DFT results

Formula, Space group, System, Functional, Result, expt.
HfPdSb, P-62m, -0.5% biaxial strain in the (0001) plane, LAK, density of states within about 0.2 eV of the Fermi level 0.741 states/eV per atom, -
SbTaO4, "Cmc21, No. 36", -, HSE06, calculated smallest direct gap 4.122 eV, "SbTaO4 (Pna21): band gap 3.7 eV (powder, diffuse reflectance)"
C15 ZrMn2, "Fd-3m, No. 227", -, PBEsol+SOC, "density of states within about 0.2 eV of the Fermi level 1.096 states/eV per atom; largest orbital moment on one atom, in size 0.008 μB", -
Cu2Fe2TeO6, "C2/m, No. 12", -, HSE06, largest spin moment on one atom 3.590 μB, -